Simulation summary

According to DFT-PBEsol, BaSrTi2O6 (Amm2) has a computed minimum direct band gap of 2.298 eV. Experimentally, BaSrTi2O6 (alloy, Pm-3m) has a smallest direct gap of 3.96 eV (film, optical transmittance). At the PET-OMat-S (machine-learned potential) level, Hf4C3N (Pm-3m) shows a formation energy per atom of -1.27 eV per atom. At the DFT (LDA) level, SeMoO6 (P4/mmm) (remark: without LO-TO splitting) shows a highest-frequency Γ mode without LO–TO splitting of 737 cm-1. At the RPBE level, Mg2SnSiO6 (R3) shows a computed band gap of 3.51 eV. According to DFT-PBEsol, TaVN2 (Pmm2) (uniaxial strain ε = -3% along [100]) has a density of states within about 0.2 eV of the Fermi energy of 0.121 states/eV per atom. According to PET-MAD-S 1.6 (machine-learned potential), HfZr2TiN4 (Cccm) has a polycrystalline shear modulus in the Voigt-Reuss-Hill approximation of 136.1 GPa, a VRH Young's modulus of 338.4 GPa, a highest zone-center phonon frequency of the computed cell of 556.5 cm-1 and a relative energy vs. I4/mmm ordering of -7.177 meV atom⁻¹. According to HSE06@PBE, Ca4PdO6 (R-3c) has a computed minimum direct band gap of 3.579 eV. According to DFT-PBE, TiSiC2 (R3m) has a harmonic average of the effective mass of holes over crystal directions of 1.408 m0. At the DFT-r2SCAN level, BaSrZrGeO6 (F-43m) (with the lattice vectors of BaSrZrSnO6) (remark: doubtful) shows a harmonic average of the effective mass of holes over crystal directions of 1.282 m0. According to DFT-PBE, HfHgGa (P-6m2) (with the lattice vectors of HfAuGa) has a mean nearest-neighbor separation of 2.734 Å and an average nearest-neighbor distance at the 3-coordinate Hg site of 2.587 Å. According to DFT-PBE, B3NPAs (P3m1) has a formation energy per atom of -0.04 eV per atom. At the DFT-PBEsol level, Cd2TiSnO6 (R3) (biaxial ε_∥ = -2%, (0001) plane) shows a lattice parameter along the a axis of 5.273 Å, a cell length c of 15.22 Å, a mass density of 6.627 g/cm³, a mean nearest-neighbor separation of 2.010 Å, a shortest Ti–neighbor distance in the first coordination shell of 1.898 Å and a longest center-to-vertex distance in the Ti coordination polyhedron of 2.052 Å. At the DFT-PBE level, AgCu2AuSn2 (I4mm) (under 4.5 GPa) shows a computed band gap of 0.00 eV. At the EAM (force field) level, FeCo5 (P2/m) (+2.4% shear strain between [010] and [001]) shows a strain-induced change in total energy of 0.791 meV atom⁻¹ and a stress in shear of 1.107 GPa. At the DFT-PBEsol level, Sc4Ga3BN8 (Pm) shows a computed minimum direct band gap of 2.303 eV. According to DFT-r2SCAN, Fe4RhCo3 (P4/mmm) has a computed band gap of 0.00 eV.